First-principles data

Al2SeS (space group R3m), sheet, 3 layers by PBE+D3(BJ) (remark: doubtful) -> ionisation energy 5.6 eV
rutile TiO2(001) (space group P4_2/mnm), 5.9 Å thick by DFT (PBE) -> ionisation energy 6.8 eV [observed: ionisation energy 7.36 eV (single crystal, (001) face, photoelectron spectroscopy)]
baddeleyite (ZrO2), (010) surface, 5.2 Å thick by DFT (PBEsol) -> ionisation energy 3.8 eV
GaAlNAs(11-20) (space group P3m1), 7.1 Å thick by DFT (PBEsol) -> ionisation energy 5.0 eV
InS (space group P6_3/mmc), 2D sheet, 2-layer stack by PBE+D3(BJ) -> ionisation energy 6.1 eV
WMoSe3Te (space group Pmn21), sheet, 1 layer by PBE+D3(BJ) (remark: doubtful) -> ionisation energy 5.2 eV
ZrPCl (space group P3m1), sheet, 3 layers by HSE06@PBE (remark: doubtful) -> ionisation energy 4.7 eV
InSc2N3(010) (space group Immm), 4.5 Å thick by DFT (PBEsol) -> ionisation energy 4.2 eV